DFT results

LDA gives MgCdS2 [P4/mmm] a bulk modulus B$_{0}$ of 88 GPa.

PBEsol gives cubic TiCrIrZn [F-43m] (uniaxial [001] strain of -2%) an atomic volume of 13.7 Å³/atom.

LDA predicts that tetragonal FeCo$_{2}$Sn [P4/mmm] (ε$_{biax}$ = +1.6% in the (001) plane, all other strains zero) has a density of states within about 0.2 eV of the Fermi energy of 1.046 states/eV per atom, a ⟨v$_{F}$⟩ of 2.190 10⁵ m/s, a spin polarisation of the electronic states near the Fermi level of -59.95 % and a largest atomic spin magnetic moment of 2.869 μB.

PBEsol gives K3Na2AuO2Te [P-4m2] (+2% biaxial strain in the (001) plane, other dimensions held) (remark: doubtful) an electron effective mass m* of 1.12 m_e.

HSE06 gives tetragonal calcium squarate (CaC$_{4}$O$_{4}$) [I4$_{1}$/amd] (uniaxial [100] strain of -1.6%) a calculated energy band gap of 5.48 eV.

r2SCAN+D3(BJ) gives monoclinic C$_{4}$H$_{21}$NO$_{6}$ [P2$_{1}$/m] (at 2 GPa) (remark: doubtful: two programs disagree under rVV10) a lattice parameter a of 7.038 Å, a unit-cell edge length b of 7.718 Å and a volume strain ε$_{V}$ of -9.848 %. Experiment gives C4H21NO6 (P21/m) a = 7.735, b = 8.094, c = 8.698 Å (single crystal, 100 K, single-crystal X-ray diffraction, on the paper's own axes).

r2SCAN predicts that W3Cr2 [P4/mmm] has a formation enthalpy of 0.15 eV atom⁻¹.

HSE06 gives trigonal LaPtSbO$_{6}$ [P312] a calculated energy band gap of 4.21 eV.

LDA predicts that monoclinic CuNCO [P2$_{1}$/m] (-1.5% (001) biaxial strain) has a directionally averaged hole effective mass (harmonic mean) of 1.678 m_e.

r2SCAN predicts that YSc2In2N5 [I4/mmm] has an electron effective mass m* of 0.38 m_e.

PBEsol gives tetragonal FeNi$_{4}$Ga$_{3}$ [P4/mmm] a density of states within about 0.2 eV of the Fermi energy of 0.699 states/eV per atom, a spin polarisation of the electronic states near the Fermi level of -33.02 % and a largest atomic spin magnetic moment of 2.715 μB.

PBEsol predicts that tetragonal ordered ZnS$_{0.5}$Te$_{0.5}$ [I-42d] has an atomic volume of 23.2 Å³/atom.

LDA gives trigonal B2 C8 N8 Zn1 [#164] (remark: doubtful: it includes the strain energy of another functional's geometry) a formation enthalpy of 0.31 eV atom⁻¹.

optB88-vdW gives monoclinic C$_{2}$H$_{8}$N$_{6}$NiS$_{2}$ [P2$_{1}$/c] (at 2 GPa) (remark: doubtful) an electron effective mass m* of 2.58 m_e.

SevenNet-l3i5 (machine-learned potential) predicts that tetragonal Sr$_{2}$Ti$_{2}$P$_{2}$OF$_{2}$ [I4/mmm] (remark: without LO-TO splitting) has a highest optical phonon frequency at Γ of 432 1/cm.

PET-OMat-S (machine-learned potential) predicts that tetragonal MnFe$_{2}$Pt$_{2}$Ni$_{5}$ [P4mm] has a formation enthalpy of -0.06 eV atom⁻¹.

PET-OMAD-S (machine-learned potential) gives rhombohedral Lu$_{4}$Sb$_{2}$BiAs [R-3m] (R-3m ordered phase, 20% dissimilar pairs) (remark: doubtful: it relaxed to a cell whose proportions differ from the given one's by over 8%) a formation enthalpy of -0.91 eV atom⁻¹.

PBEsol predicts that orthorhombic dicalcium cuprate (Ca$_{2}$CuO$_{3}$) [Immm] (at 5 GPa) has a density of states within about 0.2 eV of the Fermi energy of 0.114 states/eV per atom.

TASK predicts that monoclinic CaNb$_{2}$S$_{6}$ [C2/m] has a calculated energy band gap of 1.44 eV.

LDA predicts that monoclinic SnSTe [P2$_{1}$/m] has a formation enthalpy of -0.29 eV atom⁻¹.

PET-OMat-S (machine-learned potential) gives monoclinic Ni$_{2}$AuAgSn$_{4}$ [P2/m] a lowest optical phonon frequency at Γ (imaginary shown as negative) of 52.37 1/cm.

LDA gives orthorhombic chlorotrifluoromethane (CClF$_{3}$) [Cmc2$_{1}$] (at 1 GPa) an atomic volume of 12.0 Å³/atom.

r2SCAN+rVV10 gives monoclinic Ge$_{2}$H$_{2}$Cl$_{4}$ [P2$_{1}$/c] a formation enthalpy of -0.70 eV atom⁻¹.

r2SCAN predicts that orthorhombic lanthanum titanium trioxide (uniaxial [001] strain of +0.8%) has a lattice parameter a of 5.588 Å, a unit-cell edge length b of 7.876 Å, a c of 5.606 Å, a volumetric mass density of 6.320 g/cm³, an average nearest-neighbour interatomic distance of 2.103 Å and a smallest first-neighbour distance of oxygen of 2.004 Å. Experimentally, LaTiO3 (orthorhombic GdFeO3-type perovskite, Pnma) has a = 5.607, b = 7.918, c = 5.625 Å (298 K, Pnma setting, diffraction, on the paper's own axes).

MACE-MPA-0 (machine-learned potential) gives monoclinic CoAl$_{2}$Ge$_{2}$ [C2/m] a lowest optical phonon frequency at Γ (imaginary shown as negative) of 71.46 1/cm.

MACE-MPA-0 (machine-learned potential) predicts that Ti3Co5 [Cmmm] has a polycrystalline shear modulus in the Voigt-Reuss-Hill approximation of 77.64 GPa, a VRH Young's modulus of 203.5 GPa, a ν (Hill average) of 0.311, an isotropic aggregate V$_{P}$ of 6.187 km/s, a S-wave velocity of the polycrystalline material of 3.243 km/s and a Debye temperature from elastic constants of 467.6 K.

r2SCAN predicts that cubic YGa$_{3}$ [Pm-3m] has a lattice parameter a of 4.245 Å, a volumetric mass density of 6.471 g/cm³, an average nearest-neighbour interatomic distance of 3.002 Å, a smallest first-neighbour distance of gallium of 3.002 Å and a longest center-to-vertex distance in the Ga coordination polyhedron of 3.002 Å.

HSE06 predicts that cubic zirconium (Zr) [Fm-3m] has a bulk modulus B$_{0}$ of 89 GPa. Experimentally, Zr (P63/mmc) has a bulk modulus of 94.9 GPa (298 K).

LDA predicts that rhombohedral Nb$_{2}$V$_{3}$Fe [R-3m] (+0.8% (0001) biaxial strain) has a density of states within about 0.2 eV of the Fermi energy of 0.942 states/eV per atom.

r2SCAN gives rhombohedral zinc metagermanate (ZnGeO$_{3}$) [R-3c] (at the lattice parameters of ZnSnO$_{3}$) an electron effective mass m* of 0.12 m_e.

HSE06 predicts that Eu2PBr [R-3m] (+2% uniaxial strain along [11-20]) has a total magnetic moment per atom of 3.50 μ_B/atom.

SevenNet-0 (machine-learned potential) gives an atomically thin sheet of ZrSnS$_{2}$Se$_{2}$ (strained +0.5% along both in-plane axes) an E$_{strained}$ − E$_{unstrained}$ of 0.350 meV atom⁻¹ and an average in-plane stress σ$_{2D}$ (+ tensile, − compressive) of 0.271 N/m.